With PBE0@PBE, we obtain for trigonal ordered In0.5Al0.5N (11-20) (P3m1, no. 156) (6.6 Å thick layer) an ionization energy of 6.5 eV.
With DFT (LDA), we obtain for rutile SnO2 (001) (6.4 Å thick layer) an ionization energy of 7.1 eV. When SnO2 (rutile, P42/mnm) is measured, the ionisation energy is 8.5 eV.
With PBE+D3(BJ), we obtain for a free-standing 2D crystal of rhombohedral Sc2Te3 (R-3m, no. 166) (number of layers: 2) an ionization energy of 5.1 eV.
Calculations on wurtzite SiC (10-10) (H-terminated 10.7 Å slab) with DFT-PBE yield an ionization energy of 5.0 eV.
With PBEsol+D3(BJ), we obtain for a slab model of the (11-20) surface of LaCuO2 (with a thickness of about 8 Å) an ionization energy of 3.6 eV.
Calculations on BCT-ZnO (100) (11.1 Å thick layer) with PBE0@PBE yield an ionization energy of 7.5 eV. Experiment gives ZnO (P63mc) an ionisation energy of 7.82 eV (photothreshold).
With DFT-HSE06, we obtain for a free-standing 2D crystal of rhombohedral Bi2Te3 (1-layer slab) an ionization energy of 5.8 eV. Experiment gives Bi2Te3 (R-3m) an ionisation energy of 5.3 eV (photoemission threshold).
With PBE+D3(BJ), we obtain for a free-standing 2D crystal of massicot (PbO) (number of layers: 2) an ionization energy of 4.7 eV.
With DFT-PBE, we obtain for rhombohedral ordered Mg0.25Zn0.75O (11-20) (R-3m, no. 166) (7.6 Å thick layer) an ionization energy of 4.8 eV.
With WC, we obtain for trigonal Ga2AlN3 (11-20) (P3m1, no. 156) (9.5 Å thick layer) an ionization energy of 5.7 eV.
With DFT-r2SCAN, we obtain for a free-standing 2D crystal of In3Ga3Se4S2 (remark: doubtful) an ionization energy of 6.3 eV.
With r²SCAN+rVV10, we obtain for the (110) surface of rock-salt BaTe (Fm-3m) (12.5 Å film) an ionization energy of 4.0 eV. In the lab, BaTe (cubic, Fm-3m) shows an ionisation energy of 4.8 eV (298 K, photoelectric threshold).